Compound; Space group; System; Theory; Remark; Volume [Å³/atom]; expt.
tetragonal As3Mg4Rb; P4/mmm; -; DFT-PBEsol; -; 26; -
tetragonal GeZr2; I4/mcm; -; mBEEF; -; 20; -
hexagonal AuGa3Mg3Pd2; P-62m; -; PET-OMat-S (machine-learned potential); -; 17; -
GaSb; R-3m; +1% uniaxial strain along [0001]; BEEF-vdW; -; 31; -
monoclinic Ag2Ga2SSe3; C2; (001) in-plane biaxial strain of -0.8%; DFT-HSE06; -; 24; -
cubic Mg2OSc6; Fm-3m; -; HSEsol; -; 20; -
MoNi5; Cmmm; -; DFT-HSE06; -; 11; -
tetragonal HfInN2; P4/mmm; -; DFT-r2SCAN; -; 12; -
monoclinic O6Sb2Sn; C2/c; -; DFT-r2SCAN; -; 13; -
trigonal AlGaN3Sc; P3m1; (0001) in-plane biaxial strain of -0.75%; DFT-PBEsol; -; 10; -
monoclinic AsGaIn3P3; Cm; (001) in-plane biaxial strain of +1.2%; DFT (LDA); -; 24; -
AgCo4Sn; F-43m; -; DFT-HSE06; doubtful; 15; -
monoclinic ordered Hf0.5Ti0.5Se2; C2/c; -; SCAN+rVV10; -; 24; -
cubic AuIn2Pd; Fm-3m; -; PET-OMAD-S (machine-learned potential); -; 18; -
Pt2Si; P-62m; -; DFT (LDA); -; 14; Pt2Si (I4/mmm): volume 15.49 Å³/atom (diffraction)
tetragonal AlCu2InS4; I-4; -; DFT-r2SCAN; -; 20; -
orthorhombic Ba3O7Sr4; Immm; -; optB88-vdW; -; 20; -
MgIrCu2; P4/mmm; -; DFT-r2SCAN; -; 13; -
triclinic Ge4P4Ru; P1; -; DFT-PBEsol; -; 18; -
rhombohedral GeSSeSn; R-3m; -; DFT-r2SCAN; -; 23; -
α-N; Pa-3; at 1 GPa; vdW-DF3-opt1; -; 17; -
monoclinic AsLa6P3Se2; C2; -; DFT (LDA); -; 27; -
orthorhombic Ni2SnZr2; Cmmm; (010) in-plane biaxial strain of +1.5%; DFT-r2SCAN; -; 18; unstrained Ni2SnZr2 (P4/mbm): volume 17.05 Å³/atom (diffraction)
RbGaF3; P-1; -; DFT-r2SCAN; -; 19; -
orthorhombic MgO3Si; Pmma; -; r²SCAN+D3(BJ); -; 11; MgO3Si (Pbca): volume 10.39 Å³/atom (diffraction)
Hf2ZrN2; C2/m; -; SevenNet-0 (machine-learned potential); -; 14; -
orthorhombic InTi; Pnma; -; r²SCAN+D3(BJ); -; 19; -
half-Heusler AsIrTi; -; P = 2 GPa; DFT-PBEsol; -; 17; -
tetragonal Ag2GaInTe4; I-42m; -; PET-OMat-S (machine-learned potential); -; 33; -
tetragonal Al3CoPt2; P4/mmm; uniaxial [110] strain of -0.75%; DFT-HSE06; -; 13; -
cubic BaF6Fr2Sr; Fm-3m; -; DFT-r2SCAN; -; 24; -
tetragonal Cu4Mg3Y; P4/mmm; -; OFR2; -; 16; -